Computed values

Cu2Sb-type manganese aluminum germanide, uniaxial strain ε = -1% along [100] by hybrid DFT (HSE06) -> mean density of states in a window of roughly ±0.2 eV centred on EF 0.265 states/eV per atom, spin polarization near the Fermi level -14.48 %, maximum local spin moment 3.827 Bohr magnetons; vs expt.: unstrained MnAlGe (P4/nmm): ordered moment = 1.4 μB (powder, for Mn, neutron diffraction)